orthorhombic K2CoH5 [Fmm2, No. 42]
functional: r²SCAN
cell volume per atom: 16.3 A^3/atom

monoclinic Ti9O [C2/m, No. 12]
functional: GGA-PBE
cell volume per atom: 16.0 A^3/atom

hexagonal LaPt3Ag2 [P6/mmm, No. 191]
functional: r²SCAN
cell volume per atom: 19.4 A^3/atom

cubic Li3HS [Pm-3m, No. 221]
functional: GGA-PBE
cell volume per atom: 11.0 A^3/atom

monoclinic TiBO3 (titanium borate) [C2/c, No. 15]
functional: r2SCAN+U
cell volume per atom: 9.5 A^3/atom
measured: TiBO3 (R-3c): volume 9.42 Å³/atom (diffraction)

orthorhombic CsNaP3 [Fmmm, No. 69]
functional: HSEsol
cell volume per atom: 25.8 A^3/atom

tetragonal YBi2O4I [P4/mmm, No. 123]
functional: r²SCAN
cell volume per atom: 18.5 A^3/atom
measured: volume 18.14 Å³/atom (diffraction)

orthorhombic Cs7Ni2F11 [Cmmm, No. 65]
functional: r2SCAN+U
cell volume per atom: 21.6 A^3/atom

tetragonal CsTl4F5 [I-4, No. 82]
functional: GGA-PBE
cell volume per atom: 25.6 A^3/atom

Cs2MgCrH6 [P-3m1]
functional: r²SCAN
cell volume per atom: 17.6 A^3/atom

orthorhombic SrInGaO4 [Pnma, No. 62]
functional: r²SCAN
cell volume per atom: 15.0 A^3/atom

Mn3W2Cl12 [C2/m]
functional: r2SCAN+U+rVV10
cell volume per atom: 25.0 A^3/atom